DFT results

Compound & Symmetry & System & Functional & Remark & Result & observed \\
\hline
B$_4$NP$_2$As & Cm & - & PBEsol & - & calculated smallest direct gap 0.769 eV & - \\
MoGeC$_2$ & P3m1 & - & HSE06 & - & calculated band gap 0.00 eV & - \\
YSeCl & F$\bar{4}$3m & - & DD-r2SCANH & - & calculated band gap 3.88 eV & - \\
GaAuMg$_2$Se$_4$ & I$\bar{4}$2m & at 6 GPa & HSE06 & - & calculated band gap 2.20 eV & - \\
Rh$_3$V$_2$Mg & P4/mmm & - & OFR2 & - & calculated band gap 0.00 eV & - \\
InB$_3$Sb$_2$As$_2$ & Amm2 & -1.5% biaxial strain in the (001) plane & MACE-MPA-0 (machine-learned potential) & - & volume 19.3 Å³/atom & - \\
Hg$_5$S$_4$Te & R3m & - & Stillinger-Weber (force field) & - & elastic constant C44 19.07 GPa; Poisson's ratio (Hill average) 0.353; longitudinal speed of sound in a polycrystal 3.356 km/s; transverse speed of sound in a polycrystal 1.599 km/s; elastic Debye temperature 179.5 K & - \\
PdIrHf$_2$ & I4/mmm & - & PET-OMat-S (machine-learned potential) & - & formation energy -0.82 eV/atom & - \\
zinc(II) selenide & P6$_3$/mmc & - & HSE06 & doubtful & calculated smallest direct gap 1.744 eV & ZnSe (cubic, F-43m): band gap 2.8 eV \\
CuCs$_3$F$_6$ & P$\bar{1}$ & at 6 GPa & r2SCAN & - & largest spin moment on one atom 1.228 μB & - \\
ReO3-type aluminum trifluoride & - & - & G0W0+BSE & doubtful: the result may have an error that comes from the set-up or the analysis & refractive index at 589 nm with excitons 1.345 & AlF3 (R-3c): refractive index 1.376 \\
AlZnY$_2$ & Amm2 & - & PET-OMAD-S (machine-learned potential) & - & lowest optical phonon at the zone centre (negative if imaginary) 106.1 cm⁻¹ & - \\
Na3TaSSe3 & R3m & - & r2SCAN & - & electron effective mass 2.16 m_e & - \\
CoFeTiSi & F$\bar{4}$3m & +1.5% biaxial strain in the (001) plane & r2SCAN & - & magnetic moment 0.25 μB/atom & unstrained CoFeTiSi (F-43m): saturation moment per atom 0.3108 μB (magnetometry) \\
Ti2Ir2RhPt3 & Fmmm & - & HSEsol & - & calculated band gap 0.00 eV & - \\
AlGaTe5 & I-4 & - & r2SCAN & - & density 5.279 g/cm³; mean distance to the nearest neighbour 2.706 Å; lattice constant a 8.175 Å; lattice constant c 6.917 Å; mean distance from Ga to its 4 nearest neighbours 2.650 Å; mean distance from Al to its 4 nearest neighbours 2.650 Å & - \\
InGa3Se4I4 & P1 & - & PET-OMat-S+D3(BJ) (machine-learned potential) & - & bulk modulus 15 GPa & - \\
CuAu2Zn & P4mm & - & PBEsol & - & lowest optical phonon at the zone centre (negative if imaginary) 80.50 cm⁻¹ & - \\
Zn$_{2}$HfSnO$_{6}$ & No. 146 & - & PBEsol & without LO-TO splitting & highest zone-center phonon 644 cm-1 & - \\
SrCaRuH6 & F-43m & - & PET-MAD-S 1.6+D3(BJ) (machine-learned potential) & - & shear modulus (Hill average) 40.68 GPa; Young's modulus (Hill average) 98.93 GPa; highest zone-centre vibration of the computed cell 1807 cm⁻¹; energy of mixing from Sr2RuH6 and Ca2RuH6 in the Fm-3m structure 13.00 meV/atom; Poisson's ratio (Hill average) 0.216; longitudinal speed of sound in a polycrystal 5.340 km/s & - \\
CrCoF$_6$ & R$\bar{3}$ & - & PBEsol & not the ground state & bulk modulus 30 GPa & - \\
Zn$_3$CdSe$_3$Te & Cm & -3% uniaxial strain along [001] & Stillinger-Weber (force field) & - & lowest optical phonon at the zone centre (negative if imaginary) 70.75 cm⁻¹ & - \\
In$_4$MgAs$_4$Se & R3m & - & evGW0@r2SCAN & - & calculated band gap 0.63 eV & - \\
Pt$_2$IrTi & P4/mmm & - & r2SCAN & - & volume 14.7 Å³/atom & - \\